Computed values

When LiNbO3-type magnesium metastannate is calculated with PBEsol, the single-crystal elastic constant C33 is 262.5 GPa, the single-crystal elastic constant C44 is 93.65 GPa, the Poisson's ratio (Hill) is 0.268, the aggregate compressional wave velocity VP is 7.099 km s⁻¹, the shear sound speed (polycrystalline) is 3.998 km s⁻¹ and the θD from elastic constants is 591.9 K.

We ran r2SCAN+rVV10 on orthorhombic manganese(II) oxide (MnO) (Cmc2_1) (ε_biax = -1% in the (001) plane) and found that its maximum spin magnetic moment on a single atom is 4.040 μ_B, its strain-induced change in total energy is 0.967 meV atom⁻¹ and its direction-averaged in-plane stress σip (positive for tension) is -1.233 GPa. In experiments on unstrained MnO (Fm-3m), the ordered moment is 4.79 μB (for Mn).

We ran SOGGA on orthorhombic calcium trisulfide (CaS3) (Aea2) and found that its average electron effective mass is 0.63 m_0.

We ran r²SCAN on triclinic Ag1 Ga2 Li1 Se3 Te1 (P1) (with the lattice vectors of LiAgAl2Se3Te) and found that its static k value is 9.5.

We ran evGW@r2SCAN on CsRbLi4BiSb (Pmm2) (at 2 GPa) and found that its computed bandgap energy is 1.89 eV.

When monoclinic B2 Ga2 Lu1 Y3 (Cm) is calculated with PBEsol, the ΔEf is -0.36 eV per atom.

We ran HSE06 on CsBaCl3 (P4/mbm) and found that its ρ is 3.072 g cm⁻³, its mean NN distance is 3.152 Å, its a-axis lattice constant is 8.196 Å, its c is 6.059 Å and its mean interatomic distance between barium and its 6 nearest neighbouring atoms is 3.037 Å.

We ran PBEsol on cubic Pt1 Rb2 (Fm-3m) (remark: doubtful) and found that its hole eff. mass (directional harmonic avg.) is 5.139 m_0.

When tetragonal Be1 Hg1 Te4 Zn2 (I-4) is calculated with PBEsol (remark: without LO-TO splitting), the highest-frequency Γ mode without LO–TO splitting is 425 1/cm.

We ran PBEsol on Sc3In2GaN6 (P-3m1) and found that its polycrystalline shear modulus in the Voigt-Reuss-Hill approximation is 102.5 GPa, its Young's modulus E in the Hill approximation is 263.2 GPa, its single-crystal elastic constant C11 is 384.7 GPa, its single-crystal elastic constant C12 is 132.4 GPa and its single-crystal elastic constant C13 is 103.0 GPa.

We ran PBEsol on orthorhombic Ge3 Pt4 Si1 Ti4 (Amm2) and found that its V/N is 17.1 Å³/atom.

When cubic titanium diselenide (TiSe2) (Fd-3m) is calculated with r²SCAN, the ρ is 5.045 g cm⁻³, the mean NN distance is 2.561 Å, the a-axis lattice constant is 10.27 Å and the mean Se-site bond distance (CN = 3) is 2.561 Å. Measurements on TiSe2 (hexagonal, P-3m1) find a density of 5.26 g/cm³.

We ran r2SCAN+D3(BJ)-ATM on Sc3GaO (P63/mmc) and found that its mean density of states in a window of roughly ±0.2 eV centred on EF is 0.987 states/eV per atom and its total energy with respect to the Pm-3m structure is 51.23 meV atom⁻¹.

When tetragonal Ir1 Sc2 (I4/mmm) is calculated with AM05, the mean density of states in a window of roughly ±0.2 eV centred on EF is 0.981 states/eV per atom and the mean magnitude of the group velocity on the Fermi surface is 3.052 10⁵ m/s.

When tetragonal La1 S2 Y1 (P4/mmm) is calculated with PBEsol, the single-crystal elastic constant C13 is 24.54 GPa, the single-crystal elastic constant C33 is 240.2 GPa, the single-crystal elastic constant C44 is 21.26 GPa, the isotropically averaged Drude plasma energy is 6.168 eV, the in-plane Drude plasma frequency is 6.144 eV and the Drude plasma frequency for light polarized along c is 6.215 eV.

When monoclinic Pb1 Se2 Sr1 (C2/m) (with the lattice vectors of SrSnSe2) is calculated with HSE06, the computed Eg (direct) is 1.310 eV.

We ran M08-SO on tetragonal trisodium phosphate (Na3PO4) (I-42m) and found that its computed bandgap energy is 8.12 eV.

We ran HSE06+D3 on trigonal Ga1 In1 Se2 (P3m1) (P = 0.5 GPa) and found that its a-axis lattice constant is 3.873 Å, its c is 16.50 Å, its ρ is 5.307 g cm⁻³, its mean NN distance is 2.547 Å, its shortest Ga–neighbor distance in the first coordination shell is 2.492 Å and its longest Ga bond length in the first coordination shell is 2.616 Å.

We ran HSE06 on cubic Mn7 Pd1 (Im-3m) and found that its computed bandgap energy is 0.00 eV.

We ran HSE06 on trigonal Hg2 Mg1 Te4 Zn1 (P3m1) (+2.25% [11-20]/[0001] shear strain) and found that its computed bandgap energy is 0.86 eV.

We ran PBEsol on tetragonal tantalum trialuminide (TaAl3) (P4/mmm) and found that its V/N is 16.4 Å³/atom. When TaAl3 (I4/mmm) is measured, the volume is 15.75 Å³/atom (293 K, diffraction).

We ran PBEsol on monoclinic Au1 Li1 Rb2 Se2 (C2/m) and found that its ΔEf is -0.88 eV per atom.

We ran r²SCAN on tetragonal F6 Mo1 Sr1 (I4/m) (-1% [110] uniaxial strain) (remark: doubtful: the cells may differ in a second way, such as a distortion that only some of them made, so their differences needn't come from the stated change) and found that its strain-induced change in total energy is -17.80 meV atom⁻¹.

We ran HISS on Ta3In (P4/mmm) and found that its computed bandgap energy is 0.00 eV.